- SrInSi2 (P4/mmm), at 0.5 GPa: PBE+SOC volume per atom 23.0 Å³ per atom
- cubic BaSnO3, biaxial ε∥ = +1.2%, (110) plane: rigid-ion Morse (force field) volume per atom 14.3 Å³ per atom; vs measured: unstrained BaSnO3 (Pm-3m): volume = 13.87 Å³/atom (diffraction)